Computed values

With DFT (HSE06), we obtain for Fe$_{3}$VO$_{6}$ in R3 (start: HSE06) a band gap of the HSE06 run from which G0W0 starts of 2.08 eV. Calculations on LuInS$_{2}$ in R-3m with r²SCAN yield an energy of formation of -1.58 eV/atom. Calculations on Mg2Ag3 in C2/m with r²SCAN yield a net moment of 0.00 μB/atom. Calculations on TlSBr7 in R3 with r2SCAN+rVV10 yield a volume of 37.8 Å³/atom. With r²SCAN, we obtain for BiB$_{5}$O$_{9}$ in P1 an energy of formation of -2.33 eV/atom. Calculations on K3Pd4F12 in P4/mmm with HSE06 yield a computed band gap of 1.12 eV. With r²SCAN, we obtain for KCu$_{2}$NbS$_{4}$ in P2 a volume of 25.3 Å³/atom. With rev-vdW-DF2, we obtain for LuOF in P4/nmm a volume of 12.8 Å³/atom. With r²SCAN, we obtain for HfZrNiP in P2$_{1}$/m an energy of formation of -1.07 eV/atom. Calculations on BaPt in Fm-3m with GGA-PBE yield a net moment of 0.00 μB/atom. With r2SCAN+rVV10, we obtain for 1T-CrTe$_{2}$ in P-3m1 a volume of 26.0 Å³/atom. With r2SCAN+rVV10, we obtain for Ba$_{2}$NI in P-3m1 an energy of formation of -1.31 eV/atom. Calculations on WOF3 in Immm with r2SCAN+rVV10 yield a density of 7.02 g/cm³, an energy above competing phases of 107 meV/atom, a cohesive energy of 5.37 eV/atom and a states at Fermi level of 0.26 per eV per atom. With GGA-PBE, we obtain for beta-LiAlH$_{4}$ a volume of 8.9 Å³/atom. Experimentally, LiAlH4 (P21/c) has a volume of 11.47 Å³/atom (diffraction). With r2SCAN+U, we obtain for MnS2O7 in C2 a density of 2.95 g/cm³ and an energy above competing phases of -43 meV/atom. With r²SCAN, we obtain for LiZrSn in P6$_{3}$/mmc (ISPIN = 1) a density of 6.13 g/cm³, a cohesive energy of 3.97 eV/atom and a states at Fermi level of 0.33 per eV per atom. Calculations on Na$_{3}$LiPt$_{2}$S$_{6}$ in C2/m with GGA-PBE yield a net moment of 0.00 μB/atom. Calculations on CaZn2N2 in I4/mmm with r²SCAN yield an energy of formation of -0.24 eV/atom. With r²SCAN, we obtain for Sr$_{2}$ZnH$_{6}$ in Fm-3m a density of 3.87 g/cm³, an energy above competing phases of 69 meV/atom and a cohesive energy of 2.55 eV/atom. With r²SCAN, we obtain for LaMnCoGe$_{2}$ in I-4m2 a volume of 18.4 Å³/atom. With r²SCAN, we obtain for Ga2HfO5 in Cmcm a density of 6.91 g/cm³, an energy above competing phases of 89 meV/atom and a cohesive energy of 5.92 eV/atom. Calculations on Sc$_{4}$OsBrCl$_{3}$ in P-1 with HSEsol yield a computed least direct gap of 1.39 eV, a computed band gap with spin-orbit coupling of 1.24 eV, a density of 4.69 g/cm³ and an energy above competing phases of 5 meV/atom. Calculations on Ag$_{2}$PbWO$_{6}$ in R3 with r²SCAN yield an energy of formation of -1.21 eV/atom. Calculations on MnTi$_{2}$O$_{5}$ in Cmcm with GGA-PBE yield a largest atomic moment of 3.81 μB, a magnetisation of 0.00 T and a lead of parallel spins over the best other order of -38 meV per magnetic atom.